CsPbSnI5 in Fmmm by PBE -> density 5.092 g cm⁻³, average nearest-neighbor distance ⟨dNN⟩ 3.221 Å, a 12.95 Å, cell length b 12.96 Å, cell length c 17.00 Å, mean radius of the first coordination shell around the iodine site 3.216 Å
Sn2AuCu3Ag2 in Pm, under biaxial strain of +1% in the (001) plane, other dimensions fixed by LDA -> average nearest-neighbor distance ⟨dNN⟩ 2.731 Å, shortest Cu–neighbor distance in the first coordination shell 2.678 Å, maximum first-shell bond length around copper 3.001 Å
In8Se5S3 in Cm by PET-OMat-S+D3(BJ) (machine-learned potential) -> lowest Γ-point phonon frequency excluding acoustic modes (imaginary reported as negative) 18.53 cm-1
SnAl2ZnN4 in Pm by PBEsol -> formation energy from the elements -0.71 eV atom⁻¹
Ta4CrC5 in R-3m by LDA -> magnetization M 0.00 μ_B/atom
C, sheet by HSE06 (remark: doubtful) -> workfunction 4.30 eV
TaNbC2 in P-6m2, +3% uniaxial strain along [11-20] by LDA -> calculated Eg 0.00 eV
Tl2ClI in P4/mmm by MACE-MPA-0 (machine-learned potential) (remark: without LO-TO splitting) -> top zone-centre optical mode 63 cm-1
monoclinic AlGaO3, +1.5% uniaxial strain parallel to [010] by PBE -> maximum first-shell bond length around gallium 2.116 Å, mean transverse normal strain -0.414 %
ZrHf2O6 in Immm by PBEsol -> formation energy from the elements -3.59 eV atom⁻¹
HgCdSTe in P3m1 by Stillinger-Weber (force field) -> K0 51 GPa
CrMo3N4 in C2/m by PET-OMat-S (machine-learned potential) -> formation energy from the elements -0.50 eV atom⁻¹
Sn4C3Ge in P3m1, +1.5% equibiaxial strain in (11-20) by PET-MAD-S 1.6 (machine-learned potential) -> V/N 18.9 A^3/atom
cubic perovskite MgAgF3 in Pm-3m by GW (G0W0 from PBE) -> calculated Eg 5.05 eV
WMoO4 in P-6m2, -0.5% uniaxial strain along [1-100] by PBE+D3(BJ) -> lowest Γ-point phonon frequency excluding acoustic modes (imaginary reported as negative) 23.98 cm-1
BiSbSe2Te in R3m, -1.5% equibiaxial strain in (0001) by HSE06 -> calculated minimum direct band gap 0.725 eV [lab value: unstrained BiSbSe2Te (tetradymite solid solution, R-3m): band gap 0.3 eV (77 K, scanning tunneling spectroscopy)]
Ni2CoFe2 in R-3m, +1.5% equibiaxial strain in (0001) by PBEsol -> strain component in the direction normal to (0001) -0.806 %
BiCa6SiN2 in Fm-3m by LDA -> Poisson's ratio (Hill) 0.202, isotropic aggregate VP 5.814 km/s, transverse acoustic velocity vT in polycrystalline form 3.553 km/s, θD from elastic constants 421.8 K
Ti2AgCu3Al2 in Pm by PBE -> formation energy from the elements -0.14 eV atom⁻¹
rock-salt YS in Fm-3m by PBE -> V/N 21.1 A^3/atom [lab value: volume 20.65 Å³/atom (diffraction)]
MoReO6, atomically thin sheet by PBE -> density of states within about 0.2 eV of the Fermi energy 0.196 states/eV per atom
TiBaS3 in R3m by LDA -> K0 80 GPa [lab value: TiBaS3 (P63/mmc): bulk modulus 55.4 GPa (powder, synchrotron XRD in a diamond anvil cell)]
Al4Br7 in R-3m by HSE06@PBE -> calculated Eg 3.10 eV
Hf2PbBaO6 in Pmm2 by LAK (remark: doubtful) -> hole effective mass (harmonic mean over directions) 1.686 m0